Simulation summary

- trigonal La₂CI₂ in P3̄m1, no. 164: r2SCAN+D4 ΔHf -1.11 eV per atom
- tetragonal intermetallic Th₂Au₂Al in P4/mbm, no. 127: r²SCAN ΔHf -0.65 eV per atom
- cubic perovskite RbMgH₃, carriers: holes: PBEsol, with the gap widened to HSE06's ion-clamped dielectric constant (Eg increased to the HSE06 value) 3.5, ε_static (Eg widened to the HSE06 value) 9.2
- monoclinic WReTe₂ (tungsten rhenium telluride) in Cm, no. 8: r2SCAN+rVV10 current spin polarization P (majority minus minority) 0.0 %, rms group velocity of electrons at the Fermi energy 4.09 10⁵ m/s, lowest intraband plasma frequency over all polarization directions 0.23 eV, ρλ 71.0 10⁻¹⁶ Ω m², best-axis ρλ product 24.2 10⁻¹⁶ Ω m², maximum plasma frequency 2.99 eV
- tetragonal Cu₂ZnHfTe₄ (copper zinc hafnium telluride) in P4̄2m, no. 111: GGA-PBE mean atomic volume 28.8 Å³ per atom
- cubic intermetallic Pd₃In in Pm3̄m, no. 221: r2SCAN, from the optical spectrum conduction-electron plasma energy 5.42 eV
- perovskite KMgF₃: r²SCAN static dielectric constant ε0 6.2; vs lab value: static permittivity = 5.39 (single crystal, infrared reflectivity at room temperature)
- Hf(CN2)2 in C2/m: r²SCAN (remark: without LO-TO splitting) highest phonon wavenumber at q = 0 (without LO–TO splitting) 2118 cm⁻¹
- tetragonal KBaNb₂O₆ (potassium barium niobium oxide) in P4/mmm, no. 123: r²SCAN ΔHf -2.98 eV per atom
- rhombohedral Rb₄BaSb₂ (rubidium barium antimonide) in R3̄m, no. 166: r2SCAN+rVV10 total magnetic moment per atom 0.00 μB per atom
- orthorhombic RbLu₂F₇ (rubidium lutetium fluoride) in Cmmm, no. 65: r²SCAN high-frequency relative permittivity 2.16, lowest zone-center optical phonon frequency 56 cm⁻¹, wavenumber of the highest vibrational mode at the Brillouin zone center with TO–LO splitting 542 cm⁻¹
- tetragonal CaCu₂O₂ (calcium copper oxide) in I4₁/amd, no. 141: HSE calculated smallest direct gap 2.75 eV